DFT results

Compound & Space group & Case & Theory & Remark & Result & measured \\
\hline
RuCo$_{2}$Ni$_{2}$ & R-3m, no. 166 & ε$_{biax}$ = -0.8% in the (0001) plane & DFT (r2SCAN) & - & unit-cell parameter a 2.516 Å; c-axis lattice parameter 30.83 Å; calculated density 9.917 g cm⁻³; mean nearest-neighbour (NN) spacing 2.477 Å; shortest Ru–neighbor distance in the first coordination shell 2.516 Å; d$_{max}$ from Ru to its first coordination shell 2.581 Å & - \\
ScRh2NiB & P4/mmm & - & DFT (r2SCAN) & - & unit-cell parameter a 4.099 Å; c-axis lattice parameter 3.857 Å; calculated density 8.206 g cm⁻³; mean nearest-neighbour (NN) spacing 2.154 Å & - \\
Pt$_{5}$Au & P4/mmm, no. 123 & - & DFT (r2SCAN) & - & unit-cell parameter a 2.810 Å; c-axis lattice parameter 11.89 Å; calculated density 20.74 g cm⁻³; mean nearest-neighbour (NN) spacing 2.778 Å & - \\
Na$_{2}$CsNbO$_{4}$ & I-42m, no. 121 & - & DFT (r2SCAN) & - & unit-cell parameter a 6.008 Å; c-axis lattice parameter 7.941 Å; calculated density 3.891 g cm⁻³; mean nearest-neighbour (NN) spacing 2.127 Å; shortest O–neighbor distance in the first coordination shell 1.857 Å; d$_{max}$ from O to its first coordination shell 1.857 Å & - \\
PdPbF$_{6}$ & R-3m, no. 166 & - & DFT-PBEsol & - & unit-cell parameter a 7.300 Å; c-axis lattice parameter 6.937 Å; calculated density 6.654 g cm⁻³; mean nearest-neighbour (NN) spacing 2.014 Å & - \\
SnGe2N4 & Imma & +0.5% biaxial strain in the (010) plane & DFT (r2SCAN) & - & unit-cell parameter a 6.032 Å; length of lattice vector b 6.030 Å; c-axis lattice parameter 8.533 Å; calculated density 6.848 g cm⁻³; mean nearest-neighbour (NN) spacing 1.964 Å; shortest N–neighbor distance in the first coordination shell 1.891 Å & - \\
Y$_{2}$NiZnSi$_{2}$ & Pmm2, no. 25 & - & DFT (r2SCAN) & - & unit-cell parameter a 4.000 Å; length of lattice vector b 4.074 Å; c-axis lattice parameter 6.977 Å; calculated density 5.230 g cm⁻³; mean nearest-neighbour (NN) spacing 2.528 Å & - \\
MgGa$_{2}$SiN$_{4}$ & I-42m, no. 121 & pressurized to 3 GPa & DFT (r2SCAN) & - & unit-cell parameter a 4.518 Å; c-axis lattice parameter 8.455 Å; calculated density 4.771 g cm⁻³; mean nearest-neighbour (NN) spacing 1.833 Å; shortest Si–neighbor distance in the first coordination shell 1.745 Å; d$_{max}$ from Si to its first coordination shell 1.745 Å & - \\
CdHg2TeSSe & P21 & - & DFT-PBEsol & - & unit-cell parameter a 7.522 Å; length of lattice vector b 7.123 Å; c-axis lattice parameter 7.527 Å; calculated density 7.147 g cm⁻³; mean nearest-neighbour (NN) spacing 2.599 Å; angle between the a and c axes of the conventional cell 119.9 degrees & - \\
PdFeOTe & P4/nmm, no. 129 & [110] axis strained uniaxially by -0.5% & DFT-PBEsol & - & unit-cell parameter a 3.862 Å; c-axis lattice parameter 8.298 Å; calculated density 8.209 g cm⁻³; mean nearest-neighbour (NN) spacing 2.326 Å; shortest Fe–neighbor distance in the first coordination shell 1.932 Å; d$_{max}$ from Fe to its first coordination shell 1.932 Å & - \\
Ni$_{2}$B & I4/mcm, no. 140 & - & DFT (r2SCAN) & - & unit-cell parameter a 4.927 Å; c-axis lattice parameter 4.214 Å; calculated density 8.323 g cm⁻³; mean nearest-neighbour (NN) spacing 2.111 Å; shortest Ni–neighbor distance in the first coordination shell 2.113 Å; d$_{max}$ from Ni to its first coordination shell 2.685 Å & a = 4.99 Å, density = 8.05 g/cm³ (tetragonal, theoretical density from lattice) \\
monoclinic AgCNS & - & - & DFT-PBEsol & - & unit-cell parameter a 9.179 Å; length of lattice vector b 7.818 Å; c-axis lattice parameter 7.799 Å; calculated density 3.972 g cm⁻³; mean nearest-neighbour (NN) spacing 1.524 Å; angle between the a and c axes of the conventional cell 97.36 degrees & a = 8.774, b = 7.972, c = 8.182 Å (X-ray diffraction, on the paper's own axes), density = 3.746 g/cm³ \\
ordered In$_{0.75}$Al$_{0.25}$As & I-42m, no. 121 & - & DFT-PBEsol & - & unit-cell parameter a 5.983 Å; c-axis lattice parameter 11.95 Å; calculated density 5.209 g cm⁻³; mean nearest-neighbour (NN) spacing 2.531 Å & - \\
LaSeF & Cmcm & - & hybrid DFT (HSE06) & - & unit-cell parameter a 5.853 Å; length of lattice vector b 12.59 Å; c-axis lattice parameter 4.354 Å; calculated density 4.905 g cm⁻³; mean nearest-neighbour (NN) spacing 2.623 Å; mean La–neighbor distance (3 nearest neighbors) 2.459 Å & - \\
MgSc$_{2}$Ga & P4/mmm, no. 123 & - & DFT (r2SCAN) & doubtful: two programs disagree under PBEsol & unit-cell parameter a 4.559 Å; c-axis lattice parameter 3.923 Å & - \\
Sr3Sc2O6 & I4/mmm & -1.2% biaxial strain in the (001) plane & DFT (r2SCAN) & - & unit-cell parameter a 4.008 Å; c-axis lattice parameter 20.24 Å; calculated density 4.584 g cm⁻³; mean nearest-neighbour (NN) spacing 2.134 Å; shortest Sr–neighbor distance in the first coordination shell 2.420 Å; d$_{max}$ from Sr to its first coordination shell 2.603 Å & - \\